Calculated properties

Compound	Space group	Case	Theory	Result	lab value
rhombohedral In<sub>2</sub>Ti<sub>5</sub>C<sub>3</sub>	R-3m	-	DFT-r2SCAN	bulk elastic modulus 151 GPa	-
orthorhombic CdNi<sub>2</sub>Gd	Pmma	-	DFT-r2SCAN	mass density 9.12 g/cm3; energy above the lowest-energy combination of other phases 4 meV per atom; cohesive energy per atom 3.92 eV per atom; N(E<sub>F</sub>) 0.68 per eV per atom	-
orthorhombic YAsTe	Pnma	(101) surface plane	band alignment in G0W0 (on r2SCAN's bands)	ionization energy (G0W0) 4.70 eV; E<sub>vac</sub> − E<sub>CBM</sub> (G0W0, most stable face) 4.13 eV	-
rhombohedral SrRaO<sub>2</sub>	R-3m	-	DFT-r2SCAN	bulk elastic modulus 78 GPa	-
cubic Pd<sub>24</sub>IrCo<sub>7</sub>	Pm-3m	-	DFT-r2SCAN	cell volume per atom 14.3 A^3/atom	-
orthorhombic Ru<sub>48</sub>NiW<sub>15</sub>	Fmm2	-	DFT-r2SCAN	bulk elastic modulus 331 GPa	-
SrCa5O6	C2/m	-	G0W0 with spin-orbit coupling	computed VBM–CBM gap 6.28 eV	-
monoclinic LaSr<sub>2</sub>SbO<sub>6</sub>	P2<sub>1</sub>/c	-	DFT-r2SCAN	bulk elastic modulus 130 GPa	-
rhombohedral CoLa<sub>2</sub>CaO<sub>6</sub>	R-3	-	DFT-r2SCAN	computed VBM–CBM gap 0.73 eV	-
rhombohedral platinous sulfide	R-3m	-	vdW-DF-cx	cell volume per atom 17.4 A^3/atom	PtS (P42/mmc): volume = 18.36 Å³/atom (diffraction)
Ca24Co5RhO36	P-3	-	r2SCAN+U	modulus of rigidity (G) 65 GPa; elastic modulus (E) 165 GPa	-
rhombohedral BiSbTe<sub>3</sub>	R3m	-	DFT-HSE06	E<sub>g</sub> (HSE06, freestanding monolayer) 1.24 eV	-